compound & space group & system & measured & functional & remark & result \\
\hline
Rb2AuCl & #63 & - & - & CAM-B3LYP & - & volume 38.5 Å³ per atom \\
ordered Al0.25Ga0.75OF & #156 & - & - & HSE06+D3(BJ) & - & calculated smallest direct gap 5.058 eV; hole mass (harmonic mean over directions) 2.303 m_e; shear modulus (Hill average) 71.80 GPa; Young's modulus (Hill average) 189.4 GPa; elastic constant C11 289.6 GPa; elastic constant C12 187.7 GPa \\
Zr3RuCd2 & #123 & - & - & r2SCAN meta-GGA & - & volume 20.2 Å³ per atom \\
LiZn2GaO4 & I-42m & on the lattice of LiZn2AlO4 & - & r2SCAN meta-GGA & - & mean distance to the nearest neighbour 1.886 Å; mean distance from the Ga site to its 4 nearest neighbours 1.850 Å \\
ordered Ba0.5Ca0.5CuAg & #164 & - & - & DFT (PBEsol) & - & lowest optical phonon at the zone centre (negative if imaginary) 60.81 cm⁻¹ \\
LuOF & P21/c & - & - & MS0 & - & calculated smallest direct gap 5.228 eV \\
LaAlSn & #187 & - & - & MS1 & doubtful & mean Fermi velocity 3.637 10⁵ m/s \\
BSi2As & #122 & - & - & SevenNet-0 (machine-learned potential) & - & elastic constant C44 30.05 GPa; Poisson's ratio (Hill average) 0.359; Vickers hardness (empirical estimate) 3.744 GPa; longitudinal speed of sound in a polycrystal 5.729 km/s; transverse speed of sound in a polycrystal 2.686 km/s; elastic Debye temperature 349.1 K \\
SrSeO4 & #88 & -0.75% biaxial strain in the (001) plane & - & DFT-LDA & - & energy relative to the unstrained cell 0.992 meV/atom; mean in-plane stress, positive in tension -1.282 GPa \\
Ba6MoWO12 & R-3 & - & - & PET-OMat-S (machine-learned potential) & - & elastic constant C44 20.19 GPa; highest zone-centre vibration of the computed cell 725.9 cm⁻¹; energy of mixing from Ba3MoO6 and Ba3WO6 in the R-3 structure 1.612 meV/atom; Poisson's ratio (Hill average) 0.359; longitudinal speed of sound in a polycrystal 4.483 km/s; transverse speed of sound in a polycrystal 2.105 km/s \\
TiWAl & #107 & - & - & DFT (PBEsol) & - & volume 15.6 Å³ per atom \\
POFCl2 & #14 & at 2 GPa & - & r²SCAN+D3(BJ) & - & longest distance from P to its first shell of neighbours 1.535 Å; change in volume -12.37 % \\
Ca2Pd2Li & Immm & - & - & HSE06 hybrid DFT & - & formation energy -0.68 eV per atom \\
monoclinic As2Se3 & P21/c & -1% uniaxial strain along [001] & - & rVV10 & - & energy relative to the unstrained cell 0.608 meV/atom; uniaxial stress, positive in tension -0.681 GPa \\
ScNiAl2 & #63 & - & - & PET-OMAD-S (machine-learned potential) & - & volume 15.6 Å³ per atom \\
NbAu2 & I4/mmm & - & NbAu2 (P6/mmm): volume 16.89 Å³/atom (diffraction) & BLYP & - & volume 18.9 Å³ per atom \\